{"compound": "rock-salt CaO", "space_group": "Fm-3m", "method": "DFT-PBE", "mean atomic volume [Å³ per atom]": 14.1, "expt.": "volume 13.94 Å³/atom (298 K, diffraction)"}
{"compound": "delafossite AlCuO₂", "space_group": "R3̄m", "method": "DFT-PBE", "mean atomic volume [Å³ per atom]": 10.2, "expt.": "volume 10.04 Å³/atom (diffraction)"}
{"compound": "orthorhombic perovskite MnNaF₃", "method": "revPBE", "mean atomic volume [Å³ per atom]": 13.9, "expt.": "volume 12.76 Å³/atom (diffraction)"}
{"compound": "CdI2-type MnI₂", "method": "MS2", "mean atomic volume [Å³ per atom]": 35.3}
{"compound": "ZnSm₂BaO₅", "space_group": "Pnma", "method": "DFT (r2SCAN)", "mean atomic volume [Å³ per atom]": 14.6, "expt.": "volume 14.66 Å³/atom (diffraction)"}
{"compound": "alpha-ThSi2-type LaSi2", "space_group": "I41/amd", "method": "vdW-DF-cx", "mean atomic volume [Å³ per atom]": 21.2}
{"compound": "hausmannite (Mn₃O₄)", "method": "r2SCAN0", "mean atomic volume [Å³ per atom]": 11.1, "expt.": "volume 11.22 Å³/atom (diffraction)"}
{"compound": "GaN", "method": "r2SCAN+D3", "mean atomic volume [Å³ per atom]": 11.3, "expt.": "volume 11.52 Å³/atom (diffraction)"}
{"compound": "In₃AgK₂Se₆", "space_group": "C2/c", "method": "vdW-DF3-opt2", "mean atomic volume [Å³ per atom]": 30.1, "expt.": "volume 29.69 Å³/atom (293 K, diffraction)"}
{"compound": "CdP₄", "space_group": "P2₁/c", "method": "DFT (r2SCAN)", "mean atomic volume [Å³ per atom]": 20.7, "expt.": "volume 20.67 Å³/atom (diffraction)"}
{"compound": "ErPt2", "space_group": "Fd-3m", "method": "rev-vdW-DF2", "mean atomic volume [Å³ per atom]": 18.4, "expt.": "volume 18.11 Å³/atom (diffraction)"}
{"compound": "Cu₂Y", "space_group": "Imma", "method": "revPBE+D3", "mean atomic volume [Å³ per atom]": 16.8, "expt.": "volume 18.07 Å³/atom (diffraction)"}
{"compound": "xenotime YPO₄", "space_group": "I4₁/amd", "method": "hybrid DFT (HSE06)", "mean atomic volume [Å³ per atom]": 12.0, "expt.": "volume 11.87 Å³/atom (diffraction)"}
{"compound": "B₆P", "space_group": "R3̄m", "method": "r2SCAN+rVV10", "mean atomic volume [Å³ per atom]": 8.7}
{"compound": "thio-LISICON Li₄GeS₄", "method": "rVV10", "mean atomic volume [Å³ per atom]": 18.7, "expt.": "volume 18.59 Å³/atom (diffraction)"}
{"compound": "marcasite-type RuP2", "space_group": "Pnnm", "method": "PBE0", "mean atomic volume [Å³ per atom]": 14.3, "expt.": "volume 14.42 Å³/atom (diffraction)"}
{"compound": "SnAu₂K₂S₄", "space_group": "P1̄", "method": "r2SCAN+D4", "mean atomic volume [Å³ per atom]": 26.8, "expt.": "volume 26.85 Å³/atom (diffraction)"}
{"compound": "Zn₂GeO₄", "space_group": "R3̄", "method": "r2SCAN+D4", "mean atomic volume [Å³ per atom]": 13.2, "expt.": "volume 13.41 Å³/atom (diffraction)"}
{"compound": "U3Si", "space_group": "I4/mcm", "method": "rVV10", "mean atomic volume [Å³ per atom]": 20.3, "expt.": "volume 19.77 Å³/atom (diffraction)"}
{"compound": "α-quartz GeO2", "space_group": "P3121", "method": "BEEF-vdW", "mean atomic volume [Å³ per atom]": 14.5, "expt.": "volume 13.53 Å³/atom (diffraction)"}
{"compound": "gahnite (Al₂ZnO₄)", "method": "DFT (r2SCAN)", "mean atomic volume [Å³ per atom]": 9.4, "expt.": "volume 9.44 Å³/atom (diffraction)"}
{"compound": "1T-PtS2", "space_group": "P-3m1", "method": "rev-vdW-DF2", "mean atomic volume [Å³ per atom]": 18.3, "expt.": "volume 18.26 Å³/atom (diffraction)"}
{"compound": "beta-FeB", "method": "DFT (r2SCAN)", "mean atomic volume [Å³ per atom]": 8.1, "expt.": "volume 8.23 Å³/atom (300 K, diffraction)"}
{"compound": "NdB₆", "space_group": "Pm3̄m", "method": "PBE0", "mean atomic volume [Å³ per atom]": 10.0, "expt.": "volume 10.05 Å³/atom (diffraction)"}